DFT results

Compound & Space group & System & experiment & Method & Remark & Result \\
\hline
WSbBr & #187 & - & - & PBE+D3(BJ) & - & volume 21.4 Å³/atom \\
GeSSe & Cc & -3% uniaxial strain along [001], other dimensions held & - & GGA-PBE & - & energy relative to the unstrained cell 4.388 meV/atom; uniaxial stress, positive in tension -1.484 GPa \\
Pb2ZrSnO6 & Amm2 & -2% biaxial strain in the (001) plane & - & GGA-PBEsol & - & hole mass (harmonic mean over directions) 0.592 m_e; mean in-plane stress, positive in tension -4.399 GPa \\
PbGe & #119 & - & - & GGA-PBE & - & density 8.797 g/cm³; mean distance to the nearest neighbour 2.980 Å; lattice constant a 5.741 Å; lattice constant c 3.205 Å; mean distance from the Ge site to its 6 nearest neighbours 3.055 Å \\
TiMoCoAl & #47 & ε$_{biax}$ = +1.5% in the (010) plane & - & PET-OMat-S (machine-learned potential) & - & lowest optical phonon at the zone centre (negative if imaginary) 106.0 cm⁻¹ \\
ScGa$_{2}$AlO$_{6}$ & #146 & - & - & GGA-PBEsol & - & volume 9.9 Å³/atom \\
CdPb2Te3 & C2 & - & - & PET-OMat-S (machine-learned potential) & - & volume 35.5 Å³/atom \\
V2WC3 & I4/mmm & on the lattice of Ta2WC3 & - & AM05 & - & density of states within about 0.2 eV of the Fermi level 0.632 states/eV per atom \\
Zn$_{4}$InGaO$_{7}$ & #194 & ε$_{biax}$ = -2.4% in the (0001) plane & - & GGA-PBE & - & volume 11.9 Å³/atom \\
PbHgSeTe & #156 & - & - & WC & - & calculated band gap 0.33 eV \\
MoTe2 & P21/m & +0.5% uniaxial strain along [010] & - & r2SCAN+D3(BJ) & - & longest distance from Te to its first shell of neighbours 2.821 Å; mean transverse strain -0.284 % \\
YPbPSe & P4/mmm & on the lattice of YPbPS & - & r²SCAN & doubtful & density of states within about 0.2 eV of the Fermi level 0.037 states/eV per atom \\
ordered Ba$_{0.5}$Sr$_{0.5}$PbO$_{3}$ & #99 & - & - & r²SCAN & - & volume 15.6 Å³/atom \\
GaN & P-6m2 & - & GaN (P63mc): volume 11.52 Å³/atom (diffraction) & r2SCAN+D4 & - & volume 9.8 Å³/atom \\
Cu$_{2}$ZnSnO$_{4}$ & #99 & - & - & vdW-DF-C09 & doubtful: it relaxed to a cell whose proportions differ from the given one's by over 8% & volume 13.2 Å³/atom \\
layered LiCoO2 & R-3m & -0.5% biaxial strain in the (11-20) plane & - & GGA-PBEsol & doubtful & mean electron effective mass 1.53 m_e \\
AuInClBr & #38 & cell parameters taken from AgInClBr & - & optB88-vdW & - & mean Fermi velocity 3.787 10⁵ m/s \\
Sc3InAlN5 & Imm2 & +1.5% biaxial strain in the (001) plane & - & DFT-LDA & - & calculated band gap 0.98 eV \\
β-Sn3N4 & P63/m & - & - & DFT-LDA & - & lowest optical phonon at the zone centre (negative if imaginary) 54.40 cm⁻¹ \\
ordered In$_{0.5}$Al$_{0.5}$As$_{0.25}$Sb$_{0.75}$ & #44 & pressurized to 0.5 GPa & - & GGA-PBE & - & density of states within about 0.2 eV of the Fermi level 0.489 states/eV per atom \\
AuGaTe$_{2}$ & #12 & - & - & GGA-PBE & - & volume 25.0 Å³/atom \\
aluminum fluoride & #221 & - & AlF3 (R-3c): band gap 11.0 eV (approximate value) & GGA-PBEsol & - & calculated smallest direct gap 8.415 eV \\
W3MoO12 & Pmm2 & +1.6% uniaxial strain along [010] & - & PET-OMAD-S (machine-learned potential) & - & energy relative to the unstrained cell 2.247 meV/atom; uniaxial stress, positive in tension 3.238 GPa \\
K2Sb4S7 & C2/c & - & volume 27.20 Å³/atom (diffraction) & PET-OMAD-S (machine-learned potential) & - & volume 26.4 Å³/atom \\
t-zirconia & - & ε$_{biax}$ = -2% in the (110) plane & unstrained ZrO2 (P42/nmc): volume 11.13 Å³/atom (diffraction) & PET-OMAD-S (machine-learned potential) & - & volume 10.7 Å³/atom \\
SnPtSe$_{4}$ & - & free-standing 2D crystal, under an in-plane biaxial strain of +2.25% & - & optB88-vdW & - & energy relative to the unstrained cell 10.42 meV/atom; mean in-plane stress, positive in tension 1.693 N/m \\
BiSbSe$_{2}$Te & - & free-standing 2D crystal, under an in-plane biaxial strain of +1.5% & - & DFT-LDA & - & calculated band gap 0.72 eV \\
HfZr2NbSe8 & R3m & at 4 GPa & - & GGA-PBEsol & - & density of states within about 0.4 eV of the Fermi level 0.425 states/eV per atom \\
TaPt$_{4}$S$_{10}$ & #12 & ε$_{biax}$ = -1% in the (100) plane & - & PBE+D3(BJ) & doubtful & density of states within about 0.4 eV of the Fermi level 0.260 states/eV per atom \\
strontium aluminum niobate & #87 & - & - & GGA-PBEsol & doubtful & hole mass (harmonic mean over directions) 1.204 m_e \\
GeHf$_{2}$N$_{4}$ & #6 & - & - & GGA-PBEsol & - & density 7.850 g/cm³; mean distance to the nearest neighbour 1.944 Å; lattice constant a 8.075 Å; lattice constant b 3.353 Å; lattice constant c 8.509 Å; β of the conventional cell 116.9 ° \\
ScInN2 & P2/m & - & - & GGA-PBE & - & hole mass (harmonic mean over directions) 0.507 m_e \\